Simulation summary

GFN1-xTB (tight binding) run on ordered Zr₀.₂₅Ti₀.₇₅O₂ (space group Cmmm) (remark: doubtful) finished: electron effective mass m* = 1.58 m_0
PBEsol run on cubic strontium titanate (space group Pm3̄m), at 5 GPa finished: electron effective mass m* = 0.52 m_0 [expt.: SrTiO3 (Pm-3m): electron mass 1.8 mₑ (roughly, a density-of-states mass, at light doping, below 9 K, from the electronic specific heat, on Nb-doped single crystals)]
GFN1-xTB (tight binding) run on Cu₅AuCl₆ (space group R3) finished: electron effective mass m* = 0.47 m_0
LDA run on Zn₂CdTe₃ (space group P3m1), -2% uniaxial strain along [1-100] finished: electron effective mass m* = 0.08 m_0
GLLB-SC run on CdZnTe2 (space group R3m), +2% biaxial strain in the (0001) plane, other dimensions held finished: electron effective mass m* = 0.08 m_0
GLLB-SC run on ordered ZnS₀.₅Te₀.₅ (space group R3m), -1.6% biaxial strain in the (0001) plane finished: electron effective mass m* = 0.16 m_0
PBEsol run on HfAl₂PbO₆ (space group I4̄2m) (remark: doubtful) finished: electron effective mass m* = 1.00 m_0
rev-vdW-DF2 run on Ge2Y2Te5 (space group P-3m1), -1% uniaxial strain along [1-100] finished: electron effective mass m* = 0.23 m_0
r2SCAN run on ordered Cd₀.₅Zn₀.₅S₀.₅Se₀.₅ (space group Pmm2) finished: electron effective mass m* = 0.14 m_0
PBEsol run on sinoite (disilicon dinitride oxide) finished: electron effective mass m* = 0.46 m_0
LDA run on ordered Sn₀.₂₅Ge₀.₅Si₀.₂₅O₂ (space group Imm2), at 12 GPa finished: electron effective mass m* = 0.31 m_0
r2SCAN+rVV10 run on SnPtS4 (space group P-3m1), +2% biaxial strain in the (0001) plane finished: electron effective mass m* = 0.44 m_0
LDA run on sodium germanate (Na₂GeO₃) (space group Cmc2₁), at 10 GPa finished: electron effective mass m* = 0.42 m_0
r2SCAN run on Mg2GeO4 (space group P-3m1) finished: electron effective mass m* = 0.40 m_0
mBJ run on Hf₂YKO₆ (space group Amm2) (remark: doubtful) finished: electron effective mass m* = 1.56 m_0
PBEsol+D3(BJ) run on ordered ZnS₀.₆Se₀.₄ (space group R3m) finished: electron effective mass m* = 0.15 m_0
rev-vdW-DF2 run on Ga₂InP₃ (space group I4̄m2), -2.4% uniaxial strain along [100] finished: electron effective mass m* = 0.07 m_0
r2SCAN run on InAgRb₂F₆ (space group Fm3̄m), on the lattice of Cs2AgInF6 finished: electron effective mass m* = 0.47 m_0
revPBE+D3(BJ) run on GaB₃P₄ (space group P4̄3m) finished: electron effective mass m* = 0.23 m_0
PBE run on ordered ZnSe₀.₅Te₀.₅ (space group P2) finished: electron effective mass m* = 0.06 m_0
LDA run on ordered Mg₀.₅Hg₀.₅S (space group R3m) finished: electron effective mass m* = 0.10 m_0
rev-vdW-DF2 run on ordered WSe₀.₂₅Te₁.₇₅ (space group P3m1) (remark: doubtful) finished: electron effective mass m* = 0.52 m_0
PBEsol run on ZnCd2F2Br4 (space group P4/mmm) finished: electron effective mass m* = 0.26 m_0
PBEsol run on Al₆Sb₅As (space group Pm), -3% uniaxial strain along [100] finished: electron effective mass m* = 0.17 m_0